compound & symmetry & case & method & remark & result & expt. \\
\hline
Fe2Pd3Pt3 & Fmm2 & - & SevenNet-l3i5 (machine-learned potential) & - & formation enthalpy -0.11 eV per atom & - \\
(001)-oriented Pd4Se surface & P-421c, tetragonal & 5.6 Å slab & DFT (PBEsol) & - & average nearest-neighbour interatomic distance 2.391 Å; slab thickness d between the centres of the outermost atoms 5.226 Å; minimum nearest-neighbour distance 2.365 Å & - \\
ScV2N2Br & P-6m2, hexagonal & neutral native bromine interstitial, 24-atom simulation cell & DFT (PBEsol) & - & maximum host-atom displacement Δr_max 1.699 Å & - \\
AlAs & - & (10-10)-oriented film, ~14 Å thick & DFT-LDA & - & unit-cell parameter a 3.976 Å; cell length b 6.536 Å; average nearest-neighbour interatomic distance 2.412 Å; thickness between the outermost atoms 11.97 Å & - \\
MgZnSi2As4 & I-4, tetragonal & - & DFT (r2SCAN) & - & calculated largest energy gap near the Fermi level 1.489 eV; calculated highest occupied to lowest unoccupied eigenvalue gap 1.489 eV & - \\
HfWN2 & P-6m2 & (11-20) surface, 8.9 Å film & SevenNet-l3i5 (machine-learned potential) & - & surface energy per unit area 1.35 J m-2 & - \\
Hg2SO4 & P2/c, monoclinic & - & r²SCAN+D3(BJ) & - & calculated largest energy gap near the Fermi level 2.321 eV; calculated highest occupied to lowest unoccupied eigenvalue gap 2.321 eV & - \\
RhNiAs & P4/nmm, tetragonal & neutral missing rhodium atom, 24-atom simulation cell & DFT (PBEsol) & - & electronic DOS in a window of about ±0.4 eV centered on the Fermi energy 0.349 states/eV per atom & - \\
orthorhombic TlI & - & atomically thin sheet, 3 monolayers & rev-vdW-DF2 & - & VBM depth below vacuum 5.25 eV & TlI (Cmcm): ionisation energy = 5.6 eV (p-type) \\
Cd2Sn2AsP3 & C2 & - & DFT (r2SCAN) & - & orientationally averaged effective hole mass (harmonic average) 0.119 m_e; enthalpy of mixing ΔH_mix from the I-42d end members CdSnP2 and CdSnAs2 2.480 meV per atom & - \\
GaAl2PAs2 & Cm, monoclinic & selenium dopant on a phosphorus site, 1 out of 6 & r²SCAN+D3(BJ)-ATM & - & calculated largest energy gap near the Fermi level 1.736 eV; calculated highest occupied to lowest unoccupied eigenvalue gap 0.000 eV & - \\
K4Mg4SbAs3 & I4mm, tetragonal & - & DFT-LDA & - & CBM effective mass 0.14 m_e & - \\
(100)-oriented MgSiO3 surface & C2/m, monoclinic & 18.8 Å slab & DFT (PBEsol) & - & VBM depth below vacuum 7.73 eV & - \\
BiSb3Te6 & Cm, monoclinic & atomically thin sheet, 3 monolayers & PBEsol+D3(BJ) & - & calculated lowest direct bandgap 0.279 eV & bulk BiSb3Te6 (alloy, R-3m): band gap = 0.17 eV (FTIR absorption edge) \\
KCu4S3 & P4/mmm & neutral H interstitial, 32-atom cell, from the pure elements & LAK & doubtful: it includes the strain energy of another functional's geometry & E_form 0.71 eV & - \\
TiHfCN & I-4m2, tetragonal & - & DFT (r2SCAN) & - & unit-cell parameter a 4.447 Å; c 8.921 Å & - \\
CsK3P2O6F2 & Pmn21, orthorhombic & - & DFT (PBEsol) & doubtful: the cell and its end members may not have kept one structure & enthalpy of mixing ΔH_mix from the Pnma end members K2PO3F and Cs2PO3F 21.20 meV per atom & - \\
Mg3Cd3S3TeSe2 & P31m & - & DFT (PBE) & - & CBM effective mass 0.16 m_e & - \\
La2Pd2Pt2Ga3Al3 & P-3m1 & - & PET-MAD-S 1.6 (machine-learned potential) & - & formation enthalpy -0.93 eV per atom & - \\
(11-20)-oriented In2GaAlN4 surface & P3m1, trigonal & 6.7 Å slab & DFT (PBE) & - & E_vac − E_CBM 4.46 eV & - \\
(11-20)-oriented In2GaAl2P5 surface & R3m, rhombohedral & 6.0 Å slab & DFT (PBEsol) & - & VBM depth below vacuum 5.47 eV & - \\
B11 ZrAg & P4/nmm & (001) surface, 13.1 Å film & DFT (PBEsol) & - & work function Φ 4.06 eV & - \\
(010)-oriented Ge2SiN4 surface & P21/m, monoclinic & 4.6 Å slab & DFT (PBE) & - & E_vac − E_CBM 5.46 eV & - \\
HfZrO4 & - & (010)-oriented film, ~10 Å thick, indexed on the ordered crystal's axes, outermost O replaced by Se & DFT (r2SCAN) & - & VBM depth below vacuum 6.77 eV & - \\